Simulation summary

Q: What does LDA give for CdSiSe2 (No. 187) (-1% uniaxial deformation along [0001])?
A: The mean atomic volume is 24.8 Å^3/atom.

Task: estimate the MACE-MPA-0+D3(BJ) (machine-learned potential) result for Sb4S3Te3 (C2/m) (-1% biaxial strain in the (001) plane).
Answer: mean atomic volume 28.3 Å^3/atom

Q: What does PBEsol give for KCaZrTaO6 (No. 216) (at 8 GPa)?
A: The mean atomic volume is 12.7 Å^3/atom.

Q: What does MACE-MPA-0+D3(BJ) (machine-learned potential) give for ordered Mg0.25Zn0.75S (No. 156)?
A: The mean atomic volume is 20.2 Å^3/atom.

Task: estimate the PBE result for CdZnTe2 (R3m).
Answer: mean atomic volume 32.9 Å^3/atom

Task: estimate the PBE result for WMn (No. 65).
Answer: mean atomic volume 13.9 Å^3/atom

Q: What does rVV10 give for ordered SnPb3Se2.5Te1.5 (No. 6)?
A: The mean atomic volume is 32.1 Å^3/atom.

Q: What does PET-OMat-S (machine-learned potential) give for PbCdSSe (No. 160) (at 4 GPa)?
A: The mean atomic volume is 23.7 Å^3/atom.

Task: estimate the PET-OMat-S+D3(BJ) (machine-learned potential) result for Sn4Se5S3 (Cm) (-1% uniaxial strain along [100]).
Answer: mean atomic volume 24.9 Å^3/atom

Q: What does LDA give for ordered KTa0.5Nb0.5O3 (No. 225) (at 2.5 GPa)?
A: The mean atomic volume is 12.3 Å^3/atom.

When KI (Fm-3m) is measured, the volume is 44.09 Å³/atom (diffraction).
Task: estimate the r2SCAN result for potassium iodide (No. 225).
Answer: mean atomic volume 44.6 Å^3/atom

Task: estimate the PBE+D3(BJ) result for TaPtAs2I2 (No. 6).
Answer: mean atomic volume 24.9 Å^3/atom

Q: What does Stillinger-Weber (force field) give for ordered ZnS0.5Se0.25Te0.25 (No. 156)?
A: The mean atomic volume is 23.1 Å^3/atom.

As measured, LaSi (Pnma) at ambient pressure has a volume of 25.16 Å³/atom (diffraction).
Task: estimate the PET-OMat-S (machine-learned potential) result for FeB-type lanthanum monosilicide (No. 62) (at 4 GPa).
Answer: mean atomic volume 24.3 Å^3/atom

Experimentally, ZnS (16-layer polytype, P63mc) has a volume of 19.78 Å³/atom (diffraction).
Q: What does LDA give for NaCl-type zinc sulfide?
A: The mean atomic volume is 15.4 Å^3/atom.

When Fe3Ga (Pm-3m) is measured, the volume is 12.45 Å³/atom (diffraction).
Q: What does r2SCAN give for D03 Fe3Ga (remark: doubtful)?
A: The mean atomic volume is 12.1 Å^3/atom.